Q: What does r2SCAN+rVV10 give for YBiHfO5 in P4mm?
A: The calculated density is 6.89 g/cm^3, the signed distance to the hull of all other phases (positive above) is 175 meV per atom and the cohesive energy is 6.43 eV/atom.

Q: What does r2SCAN+U give for BaNiO2 in No. 63?
A: The volume is 15.7 Å^3/atom.
Experiment gives BaNiO2 (Cmcm) a volume of 15.66 Å³/atom (diffraction).

Task: estimate the r2SCAN+U result for Sr6LaCuAl4Os4O24 in P1.
Answer: maximum local moment m_max 1.27 μB, net magnetization 0.00 T and energetic preference for ferromagnetism over the lowest-lying alternative ordering -80.1 meV per magnetic atom

Q: What does r2SCAN give for Zr6Si in No. 69?
A: The volume is 21.8 Å^3/atom.

Q: What does r2SCAN+U+rVV10 give for Fe3TaO7 in No. 166?
A: The calculated density is 5.14 g/cm^3 and the signed distance to the hull of all other phases (positive above) is 189 meV per atom.

Task: estimate the r2SCAN result for Ag3ZnO2 in P31m.
Answer: formation enthalpy -0.60 eV/atom

Task: estimate the r2SCAN+U result for MnPdTeO6 in No. 149.
Answer: volume 11.3 Å^3/atom

Q: What does r2SCAN+rVV10 give for WNi3P5 in Pmn21?
A: The calculated density is 7.20 g/cm^3, the signed distance to the hull of all other phases (positive above) is 39 meV per atom, the cohesive energy is 4.99 eV/atom and the electronic DOS g(EF) is 0.30 per eV per atom.

Task: estimate the r2SCAN result for MgAl3O in No. 156.
Answer: calculated density 2.98 g/cm^3, signed distance to the hull of all other phases (positive above) 30 meV per atom, cohesive energy 4.22 eV/atom and electronic DOS g(EF) 0.22 per eV per atom

Task: estimate the r2SCAN result for Ba4Mo2ReO12 in No. 166.
Answer: net magnetic moment μ 0.00 Bohr magnetons per atom

Task: estimate the r2SCAN result for Li3SrGaSe4 in No. 29.
Answer: calculated minimum vertical gap between the valence and conduction bands 3.05 eV

Q: What does r2SCAN give for PdB in No. 2?
A: The net magnetic moment μ is 0.00 Bohr magnetons per atom.